How well do first-principles methods describe CePd2Ge2 (I4/mmm)?

### Lattice constant a
| source | value | notes |
|---|---|---|
| PBEsol | 4.239 Å | calculated |
| expt. | 4.369 Å | CeAl2Ga2 type |
| expt. | 4.341 Å | ThCr2Si2-type tetragonal, x-ray powder diffraction |
| expt. | 4.337 Å | ThCr2Si2-type tetragonal, powder XRD |

### Lattice constant c
| source | value | notes |
|---|---|---|
| PBEsol | 10.15 Å | calculated |
| expt. | 10.051 Å | ThCr2Si2-type tetragonal, powder XRD |
| expt. | 10.042 Å | ThCr2Si2-type tetragonal, x-ray powder diffraction |
| expt. | 10.055 Å | CeAl2Ga2 type |